According to PET-OMAD-S (machine-learned potential), Pb2Cs2Cl3Br3 (P-4m2, tetragonal) (+3% biaxial strain in the (001) plane, other dimensions held) has an energy relative to the unstrained cell of 11.17 meV/atom and a mean in-plane stress, positive in tension of 1.454 GPa.
At the HSE06@PBE level, Al4As3Sb (Cm, monoclinic) (+1% biaxial strain in the (010) plane) shows a theoretical smallest direct gap of 1.486 eV.
At the GGA-PBEsol level, In4NP2As (Amm2) (at 8 GPa) shows a volume of 21.2 Å³/atom.
According to GGA-PBEsol, GaMo4Se4S4 (Cm, monoclinic) (-0.75% uniaxial strain along [001]) has a longest distance from Mo to its first shell of neighbours of 2.915 Å and a mean transverse strain of 0.220 %.
At the PET-OMat-S (machine-learned potential) level, Co3Zr2Ba2O8 (I4/mmm, tetragonal) (remark: without LO-TO splitting) shows a top optical phonon of 577 cm-1.
According to GGA-PBE, cubic indium phosphide (F-43m, cubic) (-3% uniaxial strain along [110], other dimensions held) has an energy relative to the unstrained cell of 8.453 meV/atom and a uniaxial stress, positive in tension of -3.471 GPa.
According to GGA-PBE, Ga5AlP6 (Cm) has a mean distance from the P site to its 4 nearest neighbours of 2.384 Å.
According to r²SCAN, rock-salt RbCl (Fm-3m) (at 1.5 GPa) has a melting point of 1109 K. Experimentally, RbCl (Fm-3m) at ambient pressure has a melting point of 715 °C.
At the r²SCAN level, L12 LaSn3 (Pm-3m) (+2.25% uniaxial strain along [001]) shows a lowest optical phonon at the zone centre (negative if imaginary) of 32.75 cm⁻¹.
According to GGA-PBEsol, Zn2SSe (P3m1, trigonal) has an energy of formation of -0.74 eV/atom.
According to PET-OMat-S (machine-learned potential), Zn3Au (R-3m, rhombohedral) has a volume of 16.0 Å³/atom. In the lab, Zn3Au (Pm-3n) shows a volume of 15.43 Å³/atom (diffraction).
At the GGA-PBE level, PbHfO3 (Pm-3m) (on the lattice of PbTiO3) (remark: doubtful) shows a lowest optical phonon at the zone centre (negative if imaginary) of -149.0 cm⁻¹.